Simulation summary

crystal & space group & system & functional & remark & result & measured \\
\hline
tetragonal Cu4NiCd & P4/mmm & - & DFT (LDA) & - & calculated energy band gap 0.00 eV & - \\
tetragonal Rb2SrCdP2 & P-4m2 & - & vdW-DF3-opt2 & - & formation enthalpy -0.60 eV atom⁻¹ & - \\
orthorhombic TiMoNi2Al4 & Pmm2 & - & r²SCAN-L & - & formation enthalpy -0.36 eV atom⁻¹ & - \\
VCo4Al3 & P4/mmm & - & DFT (r2SCAN) & - & near-Fermi-level density of states (DOS, window half-width ≈ 0.2 eV) 0.507 states/eV per atom; near-EF spin polarization 67.28 %; maximum atom-resolved spin moment 1.078 Bohr magnetons & - \\
Zn3Mn3Se2Te4 & P3m1 & - & SevenNet-0 (machine-learned potential) & - & G_VRH 11.92 GPa; Hill Young's modulus EH 32.75 GPa; C11 57.82 GPa; C12 34.19 GPa; C13 33.70 GPa; C33 73.64 GPa & - \\
tetragonal Au3AgIn3Sb2 & I-4m2 & (110)-plane biaxial strain: -1% & DFT (r2SCAN) & - & cell volume per atom 23.9 Å^3/atom & - \\
monoclinic C7H4Cl2O & P21 & (001)-plane biaxial strain: -1.5% & r²SCAN+D4 & - & CBM effective mass 3.64 m_e & - \\
tetragonal TiMnAu6 & P4/mmm & - & MACE-MPA-0 (machine-learned potential) & - & wavenumber of the lowest-lying optical phonon at the Brillouin zone centre (negative if imaginary) 48.17 1/cm & - \\
cubic Mg6Si2NF & Fm-3m & ε_biax = +1.6% in the (111) plane, all other strains zero & DFT (r2SCAN) & - & energy difference ΔE with respect to the unstrained lattice 4.187 meV per atom; ⟨σ∥⟩ (tension positive) 2.642 GPa & - \\
tetragonal Ni9GeSb2 & P4/mmm & uniaxial [001] strain of -3% & MVS & - & near-Fermi-level density of states (DOS, window half-width ≈ 0.4 eV) 0.647 states/eV per atom & - \\
La4AgPdSn8 & Cm & - & DFT (r2SCAN) & - & cell volume per atom 27.8 Å^3/atom & - \\
monoclinic SiGe5O12 & Cm & - & DFT (r2SCAN) & - & cell volume per atom 14.3 Å^3/atom & - \\
orthorhombic Ir6Al5Si & Cmmm & - & TM & - & near-Fermi-level density of states (DOS, window half-width ≈ 0.4 eV) 0.472 states/eV per atom & - \\
triclinic C10H12N2O8S2 & P-1 & (001)-plane biaxial strain: +2% & HSE06+D3 & - & cell volume per atom 10.5 Å^3/atom & unstrained C10H12N2O8S2 (P-1): volume = 10.53 Å³/atom (diffraction) \\
triclinic Cu3AgHf2S4Se2 & P1 & - & hybrid DFT (HSE06) & - & calculated direct band gap 1.808 eV & - \\
ScSiTe3 & P-31m & - & SCAN+rVV10 & - & calculated direct band gap 1.174 eV & - \\
monoclinic PdCo3SiGe3 & Cm & (100)-plane biaxial strain: -2.4% & HISS & - & calculated energy band gap 0.00 eV & - \\
rhombohedral Li2PdBr6 & R-3 & - & PET-OMat-S+D3(BJ) (machine-learned potential) & without LO-TO splitting & highest-frequency Γ mode without LO–TO splitting 281 1/cm & - \\
monoclinic In2AlP3 & C2/m & - & DFT-PBEsol & - & density 5.072 g/cm3; mean nearest-neighbor separation 2.514 Å; lattice parameter a 5.983 Å; b 4.557 Å; unit cell dimension c 8.526 Å; β (conventional cell) 100.1 deg & - \\
tetragonal MgLi2PbS4 & I-42m & - & MACE-MPA-0 (machine-learned potential) & - & C44 21.72 GPa; VRH Poisson's ratio 0.313; polycrystalline longitudinal sound velocity 4.169 km s⁻¹; aggregate shear-wave velocity VS 2.177 km s⁻¹; Debye characteristic temperature from elastic data 253.8 K & - \\
La4Ni6Au2SiGe7 & I-42m & - & DFT (r2SCAN) & - & cell volume per atom 17.8 Å^3/atom & - \\
pyrite-type GeN2 & Pa-3 & +1% biaxial strain in the (001) plane & MS2 & - & harmonic average of the effective mass of holes over crystal directions 0.531 m_e; energy difference ΔE with respect to the unstrained lattice 3.108 meV per atom; ⟨σ∥⟩ (tension positive) 5.844 GPa & - \\
orthorhombic VPdPt & Pmmn & - & DFT (r2SCAN) & - & calculated energy band gap 0.00 eV & - \\
Ta2Fe3Ni & R-3m & spins parallel & DFT-PBEsol & - & near-Fermi-level density of states (DOS, window half-width ≈ 0.2 eV) 0.927 states/eV per atom; near-EF spin polarization 14.50 %; maximum atom-resolved spin moment 1.182 Bohr magnetons & - \\